First-principles data

triclinic Tm(OH)$_3$ (thulium hydroxide) (P1, no. 1) by optB86b-vdW => volume 9 Å³/atom
Bi4PtBr4 (C2/m) by r2SCAN+D4 => volume 31 Å³/atom
rhombohedral KLaTi$_2$O$_6$ (R3, no. 146) by r²SCAN => volume 12 Å³/atom
monoclinic Ba$_2$Al$_2$O$_5$ (C2/m, no. 12) by r²SCAN => volume 16 Å³/atom
A-type europium(III) oxide (P-3m1, no. 164) by r2SCAN+rVV10 => volume 14 Å³/atom; vs measured: Eu2O3 (Ia-3): volume = 16.05 Å³/atom (diffraction)
tetragonal K$_2$CrI$_4$F (P4/mmm, no. 123) by r2SCAN+U => volume 35 Å³/atom
tetragonal K$_3$Pd$_4$F$_{12}$ (P4/mmm, no. 123) by r²SCAN => volume 16 Å³/atom
hexagonal Y$_3$Mg$_3$Al$_2$Si (P-62m, no. 189) by r²SCAN => volume 23 Å³/atom
rhombohedral Ti$_4$Nb$_5$Cu (R-3m, no. 166) by r²SCAN => volume 17 Å³/atom
trigonal Ti$_2$NbInB$_4$ (P3m1, no. 156), no spin by PBE => volume 12 Å³/atom
orthorhombic ZrFeSi (Pnma, no. 62) by r²SCAN => volume 15 Å³/atom
Na2PdH3 (Immm) by r2SCANh => volume 14 Å³/atom